DFT results

PBEsol gives MgScS2I in I-4m2 an elastic constant C13 of 47.70 GPa, an elastic constant C33 of 88.96 GPa and an elastic constant C44 of 14.30 GPa.
PET-OMat-S (machine-learned potential) predicts that InBAsSb in Pmm2 (remark: doubtful: it relaxed to a cell whose proportions differ from the given one's by over 8%) has a bulk modulus of 59 GPa.
PBE gives AgLiTaNbO6 in R3 (-1% uniaxial deformation along [0001]) a volume of 11.9 Å³ per atom.
PBEsol gives IrPtGe2 in Pmn21 ((001)-plane biaxial strain: +0.8%) a volume of 15.8 Å³ per atom.
PBEsol gives YScGaN3 in Imm2 (-3% biaxial strain in the (001) plane) a lattice constant a of 3.100 Å, a lattice constant b of 4.523 Å, a lattice constant c of 9.680 Å, a density of 6.009 g/cm³, a mean distance to the nearest neighbour of 2.166 Å and a shortest distance from Y to its first shell of neighbours of 2.262 Å.
PBEsol predicts that SbVO4 in Cmmm (constrained to the SbNbO4 lattice) has a density of states within about 0.2 eV of the Fermi level of 0.624 states/eV per atom and a spin polarisation near the Fermi level of 67.68 %.
PET-OMat-S (machine-learned potential) gives K2NiF4-type Sr2VO4 a volume of 13.9 Å³ per atom. Experiment gives it a volume of 13.22 Å³/atom (diffraction).
PBEsol gives HfZrO4 in P-4m2 (at 12 GPa) a theoretical band gap of 4.20 eV.